Mg4SnSiO8 in F-43m by PW91 → computed energy gap 3.21 eV
GeCrTe3 in R-3 by DFT-r2SCAN → computed energy gap 0.47 eV; vs observed: band gap = 0.6 eV (indirect, approximate)
InGaAl2P4 in Cm, (010) surface, 7.9 Å film by HSE06@PBE → computed energy gap 2.08 eV
CaLi2SiO4(100) in I-42m, slab thickness = 10.1 Å by HSE06@PBE (remark: doubtful: the cell may not be fully relaxed) → computed energy gap 5.59 eV
Ni2PdCo2(110) in I4mm, slab thickness = 3.5 Å by vdW-DF-cx → computed energy gap 0.00 eV
PtCoB in Fmmm by DFT-PBEsol → computed energy gap 0.00 eV
wurtzite SiC(10-10), H-capped slab of thickness 5.4 Å by optB88-vdW → computed energy gap 3.72 eV; vs observed: bulk SiC (2H, P63mc): band gap = 3.3 eV (indirect)
CaRb2H4, (001) thin film, ca. 15 Å thick by DFT-HSE06 → computed energy gap 4.04 eV
TaZr3Si2Ge2 in Fmmm by DFT-r2SCAN → computed energy gap 0.00 eV
alpha-Ga2O3(0001), slab thickness = 6.7 Å by PBE0@PBE → computed energy gap 5.69 eV; vs observed: bulk Ga2O3 (α, corundum, R-3c): band gap = 5.1 eV
In3GaSe4 in Pm, sheet, 1 layer by PBE+D3 → computed energy gap 1.63 eV
MgGeP2(110) in I-42d, slab thickness = 6.2 Å by HSE06@PBE → computed energy gap 1.26 eV; vs observed: bulk MgGeP2 (sphalerite, F-43m): band gap = 2.0 eV
PdTe2 in Pa-3, (111) surface, 7.6 Å film by DFT-HSE06 → computed energy gap 0.00 eV; vs observed: bulk PdTe2 (C6, P-3m1): band gap = 0 eV (a metal, no gap)
ScAlO3 in R3c, (11-20) surface, 5.1 Å film by DFT-PBEsol → computed energy gap 3.68 eV
Sn3PbTe4 in Pm-3m by DFT-HSE06 → computed energy gap 0.39 eV
hexagonal GdCl3 by revPBE → computed energy gap 2.26 eV
BAl2P2As in Imm2 by DFT-PBEsol → computed energy gap 0.80 eV
zinc-blende GaN in F-43m, (110) surface, 7.9 Å film by HSE06@PBE → computed energy gap 2.73 eV; vs observed: bulk GaN (zincblende, F-43m): band gap = 3.3 eV (low temperature)
TaAlO4(010) in Pbcn, slab thickness = 5.7 Å by PBE0@PBE → computed energy gap 6.96 eV
SrTeO3 in P2_1/m by DFT-r2SCAN → computed energy gap 1.78 eV
AlVMnB2 in C2/m by TPSS → computed energy gap 0.00 eV
ilmenite-type NbLiO3(0001), slab thickness = 14.2 Å by HSE06@PBE → computed energy gap 5.94 eV; vs observed: bulk NbLiO3 (R3c): band gap = 4.0 eV (approximate value)
ordered Sn0.5Ge0.5S0.5Te0.5(11-20) in R3m, slab thickness = 8.3 Å by HSE06@PBE → computed energy gap 1.08 eV
Zn5S3Se2 in C2, (100) surface, 8.6 Å film by DFT-PBEsol → computed energy gap 1.50 eV
Li2HOI in Pnma, (001) surface, 13.0 Å film by PW91 → computed energy gap 3.84 eV
CuSe in P4/nmm, ultrathin sheet, 3 ML by r2SCAN+rVV10 → computed energy gap 0.00 eV
rutile-type SiO2(001), slab thickness = 4.0 Å by HSE06@PBE → computed energy gap 3.95 eV; vs observed: bulk SiO2 (P42/mnm): optical gap = 8.75 eV (single crystal, 290 K, optical absorption threshold)
BiIn, (100) thin film, ca. 12 Å thick by DFT-PBE → computed energy gap 0.00 eV
Pb3SeTe2 in Immm, (001) surface, 20.1 Å film by DFT-PBE → computed energy gap 0.16 eV
ordered ZnS0.5Te0.5(11-20) in R3m, slab thickness = 4.0 Å by HSE06@PBE → computed energy gap 3.60 eV; vs observed: bulk ZnS0.5Te0.5 (alloy): band gap = 2.36 eV
ordered Al0.25In0.75P in P-43m by DFT-PBEsol → computed energy gap 1.19 eV; vs observed: Al0.25In0.75P (alloy, P63mc): band gap = 2.05 eV (nanostructure, 300 K, cathodoluminescence)
ordered BiSbSe0.25S0.25Te2.5 in P1 by DFT (LDA) → computed energy gap 0.17 eV